Computed values

| Crystal | Space group | Case | Method | Remark | Result | observed |
|---|---|---|---|---|---|---|
| rhombohedral KZn₂BO₃Cl₂ | R32, #155 | (0001) plane strained biaxially by +1.5% | PBE0 | - | lowest ω_opt(Γ) (< 0 if imaginary) 48.15 cm-1 | - |
| orthorhombic MgCd₄SeTe₄ | Imm2, #44 | - | PET-OMat-S (machine-learned potential) | without LO-TO splitting | highest phonon wavenumber at q = 0 (without LO–TO splitting) 256 cm-1 | - |
| chalcopyrite-type CuPN₂ | - | +0.75% [110] uniaxial strain | PET-OMat-S (machine-learned potential) | - | strain energy per atom 0.351 meV per atom; stress along the uniaxial loading direction (positive for tension) 1.650 GPa | - |
| monoclinic Sr₂ZnO₂I₂ | C2/m, #12 | - | PET-MAD-S 1.6 (machine-learned potential) | - | bulk modulus B_0 35 GPa | - |
| rhombohedral SnGeSi₈ | R3m, #160 | - | GFN1-xTB (tight binding) | - | volume 23.0 A^3/atom | - |
| tetragonal K₂BeGeTe₄ | I4̄, #82 | (001) plane strained biaxially by +1% | r²SCAN | - | lowest ω_opt(Γ) (< 0 if imaginary) 36.01 cm-1; ε_∞ (isotropic average) 6.788; static refractive index n(0) averaged over directions 2.605 | - |
| orthorhombic Sr₂Al₃Ge | Pmm2, #25 | - | r²SCAN | - | volume 26.9 A^3/atom | - |
| tetragonal Cs₂SnCl₂I₂ | I4/mmm, #139 | - | r2SCAN+rVV10 | doubtful: it includes the strain energy of another functional's geometry | formation enthalpy -1.70 eV per atom | - |
| Tl2SiSe3 | P-1 | -2.4% biaxial strain in the (001) plane | HSE | - | lattice parameter along the a axis 6.947 Å; b lattice parameter 6.932 Å; lattice constant c 8.967 Å; density ρ 6.141 g/cm3; mean distance to the closest neighbouring atom 2.549 Å; minimum distance from Si to its nearest neighbors 2.234 Å | Tl2SiSe3 (P-1): a = 6.875, b = 6.866, c = 8.731 Å (X-ray diffraction, on the paper's own axes); unstrained Tl2SiSe3 (triclinic, P-1): density 6.49 g/cm³ (X-ray density) |
| tetragonal TiPd₂Zn₃ | P4mm, #99 | - | rVV10 | - | N(E) within ~0.2 eV of E_F 0.540 states/eV per atom; spin polarisation of the electronic states near the Fermi level -7.80 %; largest single-site spin moment (m_max) 0.414 μ_B | - |
| orthorhombic BeHgMnTe₃ | Imm2, #44 | - | GAM | not the ground state | hole conductivity effective mass (directional harmonic mean) 0.130 m_e; largest single-site spin moment (m_max) 4.431 μ_B | - |
| cubic BaSrAuAg | F4̄3m, #216 | - | MS-PBEl | - | N(E) within ~0.2 eV of E_F 0.738 states/eV per atom; mean magnitude of the group velocity on the Fermi surface 5.258 10⁵ m/s | - |
| orthorhombic CrNbHfN₃ | Imm2, #44 | - | GGA-PBEsol | - | volume 10.2 A^3/atom | - |
| trigonal Cs₆OTe₂ | P3̄m1, #164 | - | GGA-PBEsol | - | total (electronic + ionic) dielectric constant 11.8 | - |
| monoclinic Sr₃CaO₈ | P2, #3 | - | GGA-PBEsol | - | ε_∞ (isotropic average) 3.410; static refractive index n(0) averaged over directions 1.847 | - |
| Na2RaSnSe4 | I-42m | - | r2SCAN+D3(BJ) | - | total (electronic + ionic) dielectric constant 10.0 | - |